[Tersoff (force field)] diamond-cubic Ge (space group Fd-3m), under 8 GPa: average volume per atom = 20.7 A^3/atom; vs experiment: Ge (Fd-3m) at ambient pressure: volume 22.63 Å³/atom (298 K, diffraction)
[SCC-DFTB (tight binding)] hcp Ag (space group P63/mmc), +1.2% biaxial strain in the (10-10) plane: average volume per atom = 19.4 A^3/atom; vs experiment: unstrained Ag (P63/mmc): volume 17.81 Å³/atom (diffraction)